CCSD(T)//ωB97X-D3(BJ) gives the gas-phase formation of BCl(CH3)2 and CH4 from B(CH3)3 and HCl by protonolysis (remark: the same calculation in ωB97M-V missed its lab check on activation energies) an enthalpic barrier at 298 K from infinitely separated reactants along the singlet reaction path of 79.6 kJ mol⁻¹.
r²SCAN predicts that the complex formed by a F substitutional on O and a Na substitutional on Mg in periclase (MgO) (most stable configuration of each charge state) (remark: not checked against measurements) has a lowest principal value of the force dipole tensor at defect charge q = 0 (positive when it dilates the crystal) of 4.0 eV, a median of the three elastic dipole tensor eigenvalues for the defect with charge 0 (positive when the crystal tends to expand) of 6.4 eV and a largest principal value of the elastic dipole tensor in charge state 0 (positive for lattice expansion) of 6.4 eV.
GGA-PBEsol predicts that interstitial B in α-quartz SiO2 (P3221, No. 154) (in the lowest-lying minimum on its diffusion path) (remark: a rival form or path lies close; not checked against measurements) has a lowest principal value of the defect elastic dipole, q = +3, Fermi energy at the valence-band maximum (expansion positive) of -3.0 eV, a median eigenvalue of Pij for q = +3 and EF = Ev (positive = lattice expansion) of -1.8 eV and a largest principal elastic dipole component, q = +3, Fermi level referenced to and set at the VBM (positive sign for lattice dilation) of -1.0 eV.
HSE06-D3(BJ)//r²SCAN+rVV10 predicts that the etch step *InF + F2(g) → *InF-F + F (on 1 P) (F2 splitting its F-F bond; once the site has reacted with 1 F2) on InP (110) surface, no adsorbates (surface unit cell of 1.47 nm²) (remark: not checked against measurements; a barrierless path may exist; a higher saddle may lie on the way; a lower path may exist; the saddle covers only a later part of the step) has an activation barrier from the start of the path of 0.17 eV and an apparent activation barrier relative to the separated reactants of -5.68 eV.
CCSD(T)//ωB97X-D3(BJ) predicts that the gas-phase ion-pair formation e⁻ + BMe2(OH) → BMe2⁺ + OH⁻ + e⁻ (remark: not checked against measurements) has an Eth (thermochemical, 0 K) of 10.68 eV.
HISS gives H interstitial in an amorphous Ga-Zn mixed oxide (Ga:Zn = 1:1 by moles of metal) (162-atom supercell, sample 1) (remark: a learned potential made the glass; not checked against measurements) a (+1/-1) transition level below the conduction band minimum (most stable site for each charge state, hydride only for charge -1) of 0.31 eV and an E_CBM − ε(+1/-1), each charge state in its own ground-state site of 0.31 eV.
LAK + Boltzmann transport with a constant mean free path gives rock-salt LuBi (structure optimized with r2SCAN) (remark: not checked against measurements; without dispersion, so weakly bound layers or chains may lie too far apart) a transverse orbital magnetoresistance Δρ/ρ at Bλ = 100 T nm (averaged over three axes) of 1.5 %, a transverse orbital magnetoresistance Δρ/ρ at Bλ = 1000 T nm (averaged over three axes) of 82 %, a longitudinal orbital magnetoresistance Δρ/ρ at Bℓ = 100 T nm, averaged over three axes of 0.10 % and a longitudinal orbital magnetoresistance Δρ/ρ at Bℓ = 1000 T nm, averaged over three axes of 2.3 %.
r²SCAN predicts that a Zn atom (bonded to 4 O; 3.53 Å from the defect) at an O vacancy (charge +2; the missing O was bonded to 1 In, 1 Ga and 1 Zn; nearest metals In at 2.3 Å, Zn at 2.4 Å, Ga at 2.7 Å, Zn at 2.9 Å and Zn at 3.5 Å) in InGaZnO4 (amorphous, low density, 4.75 g/cm³) (remark: such values missed their lab check; a learned potential made the glass; includes a lasting rearrangement of the glass) has a ⁶⁷Zn quadrupole coupling constant (C_Q) of -23.2 MHz and an electric field gradient asymmetry parameter of 0.48.
harmonic transition-state theory on RPBE//rev-vdW-DF2 predicts that cleavage of hydrogen from surface-bound (CH3)3CN, with CH3C(CH2)(CH3)N and H both staying adsorbed, on tetragonal WSi2(112) terminated by silicon has a log10 of the forward rate constant in s⁻¹ at 200 °C of -3.1, a log10 of the forward rate constant in s⁻¹ at 300 °C of -0.3, a log10 of the forward rate constant in s⁻¹ at 400 °C of 1.7 and a log10 of the reverse rate constant in s⁻¹ at 300 °C, per site at unit coverages of -5.1.
RPBE//rev-vdW-DF2 gives SiIN(C(CH3)(NCH(CH3)2))(CH(CH3)2)* dissociation to SiI* + iPr-MeAMD* over the nickel-terminated (100) facet of δ-Ni2Si (lattice constants b < a < c) (iPr-amd: N,N'-diisopropylacetamidinate) (remark: the surface itself rearranges; the barrier may be too low, as DFT didn't follow the whole path) an activation barrier relative to the adsorbed reactant of 0.80 eV.
r²SCAN+rVV10 predicts that a free-standing (100) film of 8 cation layers cut from polar orthorhombic (Pca21) Hf0.5Zr0.5O2 (polar axis c, Hf and Zr in alternate planes, with 2 × (O replaced by 2 F) on each face per 26 Å² cell) (remark: the same calculation in HSE06 missed its lab check; the k-mesh can miss a band edge) has an IP (bulk VBM, P⁺ surface) of 9.32 eV and an ionisation energy from the bulk band edge (polarisation's negative face) of 9.51 eV.
r²SCAN+rVV10 gives tetragonal Hf0.5Zr0.5O2:Ti (P42/nmc, Ti at 6.25% of cations) (polar-phase (111) in-plane lattice, ε∥ = -2%, this phase in its lowest-energy epitaxial orientation, single quasirandom Hf15Zr15Ti2O64 supercell) (remark: the tetragonal cell is distorted, and is tetragonal only on average) an O effective coordination number of 3.2 and a mean bond distance of O to its bonded neighbours of 2.113 angstrom.
r²SCAN+rVV10 predicts that XeF2 adsorbed on Mo(110), with half a layer of O in threefold hollows (2×1) (coverage 0.89 per nm², reacted: split into Xe (unbound) and 2 × F (on Mo), 2 Xe-F bonds opened) has a ΔEc,nl on adsorption (nonlocal dispersion term) of -0.36 eV.
r²SCAN with HSE06 band edges + a polaron self-interaction correction gives a B substitutional on Si in sinoite (Si2ON2) (remark: the host's gap may be too narrow; this method missed its lab check) a (0/−) thermodynamic transition level above the valence band edge of 1.69 eV and a (0/−) thermodynamic transition level below the conduction band edge of 4.93 eV.
harmonic transition-state theory on optB88-vdW//rev-vdW-DF2 predicts that the surface reaction CH3CH(CH3)NC(CH3)NC(CH3)2O_ads → CH3CH(CH3)NC(CH3)N_ads + CH3C(CH3)O_ads over Cu(111) (remark: the same calculation in rev-vdW-DF2 missed its lab check on barriers) has a log10 of the forward rate constant in s⁻¹ at 200 °C of 5.9, a log10 of the forward rate constant in s⁻¹ at 300 °C of 7.3, a log10 of the forward rate constant in s⁻¹ at 400 °C of 8.2 and a log10 of the reverse rate constant in s⁻¹ at 300 °C, per site at unit coverages of 6.1.
r²SCAN+rVV10 predicts that EtI adsorbed on β-Si3N4(0001) with 6.0 F and 6.0 NH per nm² (intact molecule, surface coverage 0.67 nm^-2) has a slab deformation energy of 0.02 eV, a molecular deformation energy on adsorption of 0.00 eV, an adsorbate-surface interaction energy relative to the deformed fragments of -0.47 eV and a ΔEc,nl on adsorption (nonlocal dispersion term) of -0.26 eV.
r²SCAN ΔSCF on r²SCAN+rVV10 geometries predicts that a surface Co atom (bonded to 7 Si, and to Si of the adsorbate; 0.4 Å below the adsorbate-free surface's top heavy atom) beside reacted SiH(NMe2)3 (split into C6H18N3Si (on Co and Si) and H (on Co)) on pristine CoSi2(111) terminated by a complete Si–Co–Si triple layer (adsorbate coverage of 0.91 per nm²) (remark: its lab check passed, but had no case like this; its calibration, in a metal, may not carry over; other products may be lower) has a Co 2p3/2 core-level binding energy relative to EF (calibrated against one experimental peak) of 778.88 eV.
GGA-PBEsol predicts that perovskite-phase BaTiO3 with Sn occupying 6 of the Ti sites in 8 formula units (stress-free crystal modeled by one SQS with P4mm symmetry, pseudocubic lattice constants a ≤ b ≤ c) (remark: not checked against measurements; includes local shifts around the defects) has an average Ti polar off-centering along a of 0.000 angstrom, a mean polar off-centring of titanium along the b axis of 0.000 angstrom, a mean Ti polar displacement ⟨uc⟩ of 0.153 angstrom and an ionic contribution to the polarization based on formal charges of 6.5 μC/cm².
HSE06-D3//r²SCAN+rVV10 gives Sn(NMe2)4 adsorbed on Ge(100)-(2×1), with one Cl on each dimer atom (coverage 0.78 per nm², reacted: split into SnC6H18N3Cl (with Cl from the surface, unbound) and C2H6N (on Ge), 1 Sn-N bond opened) (remark: not checked against measurements; other products may be lower) an E_ads for reactive adsorption from the gas phase (negative if exothermic) of -1.23 eV.
r²SCAN+rVV10 gives SiMeCl3 adsorbed on bare Rh(111) (intact molecule, surface coverage 1.01 nm^-2) (remark: at best metastable, as a reacted form is lower in r2SCAN+rVV10) a slab deformation energy of 0.05 eV, a molecular deformation energy on adsorption of 0.03 eV, an adsorbate-surface interaction energy relative to the deformed fragments of -0.92 eV and a ΔEc,nl on adsorption (nonlocal dispersion term) of -0.54 eV.
r²SCAN-D4/SMD//B3LYP-D4 with no outer waters predicts that the aqueous conversion of [Sn(NH3)(OH)(H2O)3]⁺ (roughly square pyramidal, singlet) to [Sn(NH3)(OH)(H2O)2]⁺ (seesaw, singlet) (H₂O(l) used to balance the equation) (remark: not checked against measurements) has a ΔG° at 25 °C of -15.7 kJ mol⁻¹.
r²SCAN gives As on O's site in monoclinic HfO2 (P21/c) (charge +1, on the O site with 3 Hf at 2.04 to 2.14 Å) a net Bader charge of one oxygen atom located 3.8 Å from the centre of the defect of -1.34 e, a net Bader charge of one oxygen atom located 4.0 Å from the centre of the defect of -1.34 e, a net Bader charge of one oxygen atom located 4.2 Å from the centre of the defect of -1.33 e, a net Bader charge of one oxygen atom located 4.3 Å from the centre of the defect of -1.34 e and a net Bader charge of one oxygen atom located 4.5 Å from the centre of the defect of -1.34 e.
ωB97M-V//ωB97X-D3(BJ) predicts that gaseous PtBr2⁺ (doublet, cation of: platinum dibromide) (remark: a ground state's spin is unsure) has a quartet-state electronic energy with respect to the doublet state of 0.02 eV.
RPBE on rescaled r²SCAN geometries gives the defect pair of ruthenium and off-center fluorine, each replacing one aluminum atom, in Al (Fm-3m, No. 225) (108-site cell, d_pair = 3.44 Å, site-to-site distance 4.88 Å, 2 host neighbors in common, CN(F–Al) = 3) (remark: the same calculation in r2SCAN missed its lab check on indium's pairs in Cu and Ag; takes r2SCAN's k-mesh correction, which is too large for this functional; may include binding to the vacancy beside F; may not be converged with the k-mesh) a binding energy (positive for attraction) of 0.165 eV.
transition-state theory on RPBE//r²SCAN+rVV10 predicts that the reaction Pb (adatom) + Si (top layer) → Pb (top layer) + Si (adatom) (an adatom's exchange into the top layer) on biaxially strained (−3.0%) clean Si(001)-(2×1) (surface cell area 2.22 nm²) (remark: not checked against measurements; a structure isn't fully relaxed) has a log k (base 10, s⁻¹), 400 °C of 2.7, a log k (base 10, s⁻¹), 600 °C of 5.0, a log k (base 10, s⁻¹), 800 °C of 6.5 and a log k (base 10, s⁻¹), 1000 °C of 7.5.
transition-state theory on ωB97M(2)//PBE0-D3(BJ) predicts that the gas-phase reaction SiMe3(NHSiMe3) + HF → SiMe3F + SiMe3(NH2) (remark: not checked against measurements; the barrier from the reactants' complex may be much higher) has a log10 of the rate per molecule in s⁻¹ at a co-reactant partial pressure of 100 Pa and 200 °C of -3.3, a log10 of the rate per molecule in s⁻¹ at a co-reactant partial pressure of 100 Pa and 300 °C of -2.4 and a log10 of the rate per molecule in s⁻¹ at a co-reactant partial pressure of 100 Pa and 400 °C of -1.7.
LDA predicts that a rocksalt SrO/BaO (110) superlattice (3 and 1 cation planes in turn, stress-free, space group Pmmm, pseudocubic axes a ≤ b, single domain at 0 K and fixed strain) (remark: not checked against measurements) has a lowest principal static dielectric constant of 28.3, a second-largest principal static dielectric constant of 30.9 and a largest principal static dielectric constant of 57.8.
RPBE//rev-vdW-DF2 gives SiH3Cl adsorbate on PtSi(011) with Si termination, indexed with axes b < a < c (remark: the same calculation in rev-vdW-DF2 missed its lab check) an adsorption energy, with more negative values meaning stronger binding of 0.19 eV and a formation energy (gas-phase references: SiH4, HCl, H2) of -0.50 eV.
r²SCAN predicts that the Ru (100) surface (Fm-3m, No. 225) (slab t = 17.0 Å, (1×1) relaxed, layer spacing at cut d = 1.89 Å) (remark: r2SCAN probably overstates the clean faces' magnetism) has a work function of 4.89 eV. In the lab, Ru (hcp, P63/mmc) shows a work function of 5.1 eV ((100) face).
r²SCAN+rVV10 predicts that one Na atom on free-standing monolayer 1H-MoS2 with O in place of one S of the upper face (where it lands from below) has an electrons lost by Na according to Bader charge analysis of 0.91 e and a shortest Na-S distance of 2.75 angstrom.
PBEsol (partly with r²SCAN force constants) + T-matrix and Boltzmann transport gives a Pt substitutional on C in 3C-SiC (F-43m, No. 216) (charge state +1, 1 unpaired electron, free-carrier scattering neglected, defect concentration 1 × 10²⁰ cm⁻³) (remark: the same calculation in r2SCAN missed its lab check on dopants that give free carriers; leaves out scattering by the defect's spin or reorientation; from a small supercell, whose images affect the defect strongly; rough, as it relaxed to another structure than r2SCAN's; that move may be an artifact of one k-point; rough, as its distortion may be an artifact of one k-point) a lattice thermal conductivity at room temperature with defect scattering from the mass difference only of 153 W/m-K.
LAK ΔSCF on r²SCAN geometries predicts that an In atom (with a share of the trapped electrons; neighbours O at 2.16, 2.20, 2.30 and 2.37 Å; nearest metal In at 2.81 Å; 4.07 Å from the defect) at interstitial H (charge -1; as a hydroxyl; nearest metals In at 2.6 Å, In at 2.7 Å, In at 3.0 Å, In at 3.0 Å and In at 3.1 Å) in amorphous In-Ga-Zn oxide (In:Ga:Zn = 3:1:2) (remark: not checked against measurements; a learned potential made the glass; the structure isn't a minimum in HSE06; it may ionize in a larger cell; metals trap two of the electrons, and in HSE06 such forms are almost never as stable as charge +1; includes a lasting rearrangement of the glass; without the cell's charged background, about 0.2 eV higher per unit of positive charge) has a ΔEB(In 3d) with respect to the pristine-film In average of -0.49 eV.